According to DFT (PBEsol), Ag3AuCu2Sn2 [No. 38] ((001)-plane biaxial strain: -0.75%) has a near-Fermi-level density of states (DOS, window half-width ≈ 0.2 eV) of 0.266 states/eV per atom and an average in-plane stress (σxx + σyy)/2 (tensile > 0) of -0.695 GPa.
At the DFT-LDA level, an atomically thin sheet of SnBiSbTe4 shows a calculated band-gap energy of 0.64 eV.
According to DFT (PBEsol), NiPd [No. 166] has a D_calc of 10.76 g cm⁻³, an average nearest-neighbor distance of 2.590 Å, an a-axis lattice constant of 2.655 Å, a unit-cell edge length c of 12.53 Å and a mean bond length between the Pd site and its 12 nearest neighbours of 2.622 Å.
At the RPBE+U level, cobalt(II) oxide [No. 131] shows a near-Fermi-level density of states (DOS, window half-width ≈ 0.2 eV) of 0.073 states/eV per atom, a spin polarization near EF of 32.69 % and a largest atomic spin magnetic moment of 2.706 μ_B. As measured, CoO (Fm-3m) has an ordered moment of 3.8 μB (for Co, bulk).
At the vdW-DF2 level, BiCrS2Br2 [Pmm2] shows a near-Fermi-level density of states (DOS, window half-width ≈ 0.2 eV) of 0.225 states/eV per atom, a spin polarization near EF of 99.80 % and a largest atomic spin magnetic moment of 3.165 μ_B.
According to DFT (PBE), Ge2SSe [No. 166] has a formation energy per atom of -0.21 eV/atom.
At the CHGNet 0.3.0 (machine-learned potential) level, BiScO3 [Pnma] shows a cell volume per atom of 13.4 Å³/atom. Experiment gives BiScO3 (C2) a volume of 13.73 Å³/atom (diffraction).
According to DFT (PBE), Zr2TiSiO8 [No. 119] has an elastic constant C13 of 134.8 GPa, an elastic constant C33 of 398.9 GPa and an elastic constant C44 of 53.16 GPa.
According to PBE+D3(BJ), 1T-hafnium disulfide has a cell volume per atom of 21.5 Å³/atom.
At the HSE06 hybrid DFT level, Si3GeO8 [No. 5] shows a calculated direct band gap of 6.579 eV.
According to PBE+D4+U, CuTlO2 [P63/mmc] (at 12 GPa) (remark: doubtful) has a near-Fermi-level density of states (DOS, window half-width ≈ 0.2 eV) of 0.123 states/eV per atom.
According to r2SCAN meta-GGA, SiGe5N8 [Pm] (-1.5% biaxial strain in the (001) plane) has an energy relative to the unstrained structure of 7.125 meV per atom and an average in-plane stress (σxx + σyy)/2 (tensile > 0) of -6.098 GPa.
At the DFT (PBE) level, cubic diamond (carbon) shows a cell volume per atom of 5.7 Å³/atom. Experiment gives it a volume of 5.67 Å³/atom (303 K, diffraction).
According to DFT (PBE), an atomically thin sheet of indium monotelluride has an average in-plane Young's modulus of the sheet of 38.34 N/m.
At the vdW-DF level, Mg2AsCl [No. 160] (remark: without LO-TO splitting) shows a highest-frequency Γ mode without LO–TO splitting of 328 cm-1.
At the DFT (PBEsol) level, half-Heusler ScNiBi [No. 216] shows a cell volume per atom of 19.5 Å³/atom.